[DFT (PBEsol)] Co-Fe compound CoFe [R-3m, rhombohedral], +0.75% strain applied along the [0001] axis: lattice parameter a = 2.483 Å, length of lattice vector c = 12.17 Å, volumetric mass density = 8.799 g/cm^3, avg. NN distance rNN = 2.483 Å, minimum distance from Co to its nearest neighbors = 2.483 Å, longest center-to-vertex distance in the Co coordination polyhedron = 2.484 Å [experiment: unstrained CoFe (wairauite, Pm-3m): density = 8.23 g/cm³ (calculated from X-ray cell)]
[DFT (PBEsol)] alpha-quartz SiO2 [P3121], +1.5% biaxial strain in the (0001) plane: lattice parameter a = 5.033 Å, length of lattice vector c = 5.443 Å, volumetric mass density = 2.507 g/cm^3, avg. NN distance rNN = 1.621 Å, minimum distance from Si to its nearest neighbors = 1.621 Å, longest center-to-vertex distance in the Si coordination polyhedron = 1.624 Å [experiment: unstrained SiO2 (α-quartz, P3121): a = 4.91, c = 5.371 Å (natural mineral, XRD Rietveld); unstrained SiO2 (β-quartz (low-temperature form, trigonal), P3121): density = 2.65 g/cm³ (293 K)]
[DFT (PBEsol)] hcp Co [P63/mmc]: lattice parameter a = 2.455 Å, length of lattice vector c = 3.970 Å, volumetric mass density = 9.448 g/cm^3, avg. NN distance rNN = 2.439 Å, minimum distance from Co to its nearest neighbors = 2.439 Å, longest center-to-vertex distance in the Co coordination polyhedron = 2.455 Å [experiment: a = 2.506, c = 4.069 Å (hcp), density = 8862 kg/m³ (300 K)]
[DFT (PBEsol)] HfSiC2 [P6_3mc, hexagonal], +1.6% isotropic strain within the (0001) plane: lattice parameter a = 3.395 Å, length of lattice vector c = 10.56 Å, volumetric mass density = 7.261 g/cm^3, avg. NN distance rNN = 1.951 Å, minimum distance from Hf to its nearest neighbors = 2.083 Å, longest center-to-vertex distance in the Hf coordination polyhedron = 2.223 Å
[DFT (PBE)] SnGeS2Se2, ultrathin sheet: lattice parameter a = 3.660 Å, b = 6.350 Å, avg. NN distance rNN = 2.535 Å, thickness between the outermost atoms = 3.023 Å
[DFT (PBE)] tungsten molybdenum sulfide W2MoS9 [Cmmm, orthorhombic]: lattice parameter a = 9.115 Å, b = 15.78 Å, length of lattice vector c = 4.677 Å, volumetric mass density = 3.713 g/cm^3, avg. NN distance rNN = 2.343 Å, minimum distance from S to its nearest neighbors = 2.338 Å
[DFT (PBE)] Mo2SbS2 [P2_1/m, monoclinic]: lattice parameter a = 6.601 Å, b = 3.199 Å, length of lattice vector c = 9.524 Å, volumetric mass density = 6.494 g/cm^3, avg. NN distance rNN = 2.466 Å, cell angle beta (conventional cell) = 106.1 ° [experiment: a = 6.509, b = 3.182, c = 9.355 Å (powder X-ray diffraction, on the paper's own axes)]
[DFT (PBEsol)] barium strontium titanium oxide Ba2SrTi3O9 [Amm2, orthorhombic], +1.2% isotropic strain within the (001) plane: lattice parameter a = 3.982 Å, b = 5.686 Å, length of lattice vector c = 16.78 Å, volumetric mass density = 5.682 g/cm^3, avg. NN distance rNN = 2.066 Å, minimum distance from Sr to its nearest neighbors = 2.621 Å
[DFT (PBEsol)] lead zirconium tin oxide Pb2ZrSnO6 [Pmm2, orthorhombic]: lattice parameter a = 4.126 Å, b = 5.797 Å, length of lattice vector c = 5.902 Å, volumetric mass density = 8.472 g/cm^3, avg. NN distance rNN = 2.105 Å
[DFT (PBEsol)] Ti5C2N3 [I4/mmm], +0.5% biaxial strain in the (110) plane: lattice parameter a = 3.001 Å, length of lattice vector c = 21.30 Å, volumetric mass density = 5.287 g/cm^3, avg. NN distance rNN = 2.114 Å, minimum distance from C to its nearest neighbors = 2.114 Å, longest center-to-vertex distance in the C coordination polyhedron = 2.138 Å
[PBE+D3(BJ)] tungsten molybdenum sulfide WMo3S8 [Imm2, orthorhombic], +1% isotropic strain within the (010) plane: lattice parameter a = 3.181 Å, b = 24.09 Å, length of lattice vector c = 5.510 Å, volumetric mass density = 5.727 g/cm^3, avg. NN distance rNN = 2.407 Å, minimum distance from S to its nearest neighbors = 2.405 Å
[DFT (PBEsol)] LiIn [Pm-3m]: lattice parameter a = 3.339 Å, volumetric mass density = 5.429 g/cm^3, avg. NN distance rNN = 2.892 Å [experiment: LiIn (Fd-3m): density = 5.158 g/cm³ (single crystal, 293 K)]